First-principles data

crystal & space group & case & functional & calculated band gap [eV] & experimental value \\
\hline
BaPdAgCd & R3m & - & HISS+SOC & 0.0 & - \\
Y3Ni2Au & P4/mmm & - & HSE06 & 0.0 & - \\
T′-La2PdO4 & I4/mmm & on the lattice of La2CuO4 & r2SCAN+rVV10 & 0.0 & - \\
Cd2AsI & I-42d & at 2 GPa & CAM-B3LYP & 3.9 & - \\
Rh2Ni2AsP & P4mm & - & HSE06 & 0.0 & - \\
orthorhombic perovskite LaGaO$_3$ & - & +4.5% shear strain between [001] and [010] & PBEsol & 3.6 & unstrained LaGaO3 (Pnma): band gap 4.4 eV \\
InAlO$_3$ & R3m & +1.5% uniaxial strain along [11-20], other dimensions held & PBEsol+D3(BJ) & 2.0 & - \\
Cs$_2$LiInCl$_6$ & Fm$\bar{3}$m & - & PBEsol & 2.9 & - \\
SnGe$_5$S$_2$Te$_4$ & Cm & - & r2SCAN & 0.5 & - \\
Ti$_4$NiPd & Cmmm & - & HSE06 & 0.0 & - \\
WMoGa & I4mm & - & LDA & 0.0 & - \\
ZrNbAl$_6$ & Cmmm & - & PBEsol+DMFT & 0.0 & - \\
SnSi$_3$O$_8$ & P2/m & - & HISS & 6.4 & - \\
Pb$_2$O$_3$ & P2$_1$/c & +3% uniaxial strain along [100], other dimensions held & HSE06 & 1.9 & - \\
LiSc2NbO6 & R3 & +4.5% biaxial strain in the (0001) plane, other dimensions held & HSE06 & 5.3 & - \\
Rb$_4$SeTe & P4/mmm & - & GW (G0W0@r2SCAN) & 3.5 & - \\
delafossite AgAlO2 & R-3m & - & DSH & 3.3 & band gap 3.2 eV (3-layer polytype, powder, diffuse reflectance) \\
MgCu$_2$SiTe$_4$ & I$\bar{4}$2m & - & mBJ & 1.2 & - \\
ZrTi$_2$C & C2/m & - & HSE06 & 0.0 & - \\
Li$_2$ZnSnS$_4$ & I$\bar{4}$2m & - & HSE06@PBE & 2.9 & Li2ZnSnS4 (Pc): band gap 2.87 eV (powder, diffuse reflectance) \\
Rb2SrSnTe4 & I-42m & - & HSE06 & 2.0 & - \\
Sn4TeS5 & Cm & - & rVV10 & 0.0 & - \\
GaBi$_3$SeTe$_5$ & Pm & - & HSE06 & 0.5 & - \\
CsRb$_5$Au$_2$Br$_4$ & C2/m & -1.5% biaxial strain in the (001) plane & DSH+SOC & 4.8 & - \\
KHS & P2$_1$/m & -2.4% biaxial strain in the (001) plane & HSE06 & 4.5 & - \\
Ti$_4$Ta$_4$SiGe$_3$ & Amm2 & +2.4% biaxial strain in the (100) plane, other dimensions held & PBEsol & 0.0 & - \\
MgCu2-type CaAl$_2$ & - & - & HSE06 & 0.0 & - \\
Sc$_3$AgAl$_2$ & P4/mmm & on the lattice of Sc3CuAl2 & r2SCAN+rVV10 & 0.0 & - \\
GaAl2As2Sb & I-4m2 & at 6 GPa & mBJ & 1.6 & - \\
Na$_3$AsS$_4$ & I$\bar{4}$3m & - & r2SCAN-L & 1.8 & - \\
calcite-type SrCO$_3$ & - & - & r2SCAN & 5.3 & - \\
CuAlBi & P6$_3$mc & - & PBEsol & 0.0 & - \\